DFT results

rev-vdW-DF2 predicts that tetradymite-type Sb₂SeTe₂ in #166 (+0.75% [112̄0] uniaxial strain) has a V/N of 31 Å³/atom. Measurements on unstrained Sb2SeTe2 (R-3m) find a volume of 30.32 Å³/atom (302 K, diffraction).

MACE-MPA-0 (machine-learned potential) gives scandium nitride in #194 (initial space group P3̄m1) a formation energy of -1.7 eV per atom. In the lab, ScN (Fm-3m) shows a formation enthalpy of -285 kJ/mol (298 K).

LDA predicts that ordered Ge₀.₂₅Si₀.₇₅ in #160 ((0001) in-plane biaxial strain of -0.75%) has a lowest q = 0 optical phonon frequency ν_opt (minus sign if imaginary) of 94.71 cm⁻¹.

r2SCAN gives Sc₃InAlN₅ in #8 a formation energy of -1.5 eV per atom.